Computed values

Sc2InGaO6 (R3) / DFT-PBEsol / calculated bandgap energy: 3.2 eV
ordered W0.6Mo0.4Si2 (C2/m), uniaxial strain ε = +2% along [010] / DFT-PBE / calculated bandgap energy: 0.0 eV
cubic SrTiO3 (Pm-3m), +4.5% biaxial strain in the (001) plane, other dimensions held / DFT-HSE06 / calculated bandgap energy: 3.1 eV; vs lab value: unstrained SrTiO3 (cubic perovskite, Pm-3m): band gap = 3.25 eV
rutile SnO2 (P42/mnm), -1.2% biaxial strain in the (110) plane / HSE06@PBE / calculated bandgap energy: 2.6 eV; vs lab value: SnO2 (P42/mnm): band gap = 3.7 eV (n-type)
AgInAsCl (P3m1) / r2SCAN+rVV10 / calculated bandgap energy: 0.7 eV
Ge2Sb2Te5 (Cm), +3% uniaxial strain along [001], other dimensions held / LAK / calculated bandgap energy: 0.0 eV; vs lab value: unstrained Ge2Sb2Te5 (alloy, P-3m1): optical gap = 0.5 eV (optical absorption edge)
ZrGe2SiO8 (P3) / DFT-PBEsol / calculated bandgap energy: 4.3 eV
TaSn3Se8 (P2/m) / PBE+D3(BJ) / calculated bandgap energy: 0.0 eV
rock salt NaBr / DFT-r2SCAN / calculated bandgap energy: 5.0 eV; vs lab value: band gap = 7.5 eV (NaCl structure)
Ni3In2Bi2 (C2/m) / DFT-PBE / calculated bandgap energy: 0.0 eV
FePd2Ni3 (P4mm), cell parameters taken from FeCo2Ni3 / DFT (LDA) / calculated bandgap energy: 0.0 eV
Hg2Cd2S3Se (P3m1) / DFT-PBE / calculated bandgap energy: 0.0 eV